{"formula": "InGaPBi", "sg": "Pmm2", "xc": "PET-OMat-S (machine-learned potential)", "heat of formation [eV atom⁻¹]": -0.05}
{"formula": "α-AuO2F6", "case": "at p = 1.5 GPa", "xc": "rev-vdW-DF2", "atomic volume [Å^3/atom]": 12.3, "experiment": "AuO2F6 (P-1) at ambient pressure: volume = 13.06 Å³/atom (diffraction)"}
{"formula": "Cr2MnSb3", "sg": "P-3m1", "case": "-1% biaxial strain in the (0001) plane", "xc": "r²SCAN", "total magnetic moment per atom [μ_B/atom]": 1.55}
{"formula": "Sn7C", "sg": "Amm2", "xc": "r²SCAN", "average DOS within approximately ±0.2 eV of the Fermi level [states/eV per atom]": 0.260}